{"formula": "AuZn5", "sg": "P-62m", "case": "at a pressure of 2.5 GPa", "xc": "PET-OMAD-S (machine-learned potential)", "volume per atom [A^3/atom]": 13.9}
{"formula": "ScAuGe", "sg": "P63mc", "xc": "r2SCAN", "volume per atom [A^3/atom]": 18.7, "experiment": "volume = 18.34 Å³/atom (diffraction)"}